When LiCaBO3 (Pbca) is measured, the volume is 10.30 Å³/atom (diffraction). MACE-MPA-0+D3(BJ) (machine-learned potential) predicts that lithium calcium borate in #2 has an average volume per atom of 11 A^3/atom. r²SCAN+SOC predicts that intermetallic TaNi5 in #189 has an average volume per atom of 11 A^3/atom.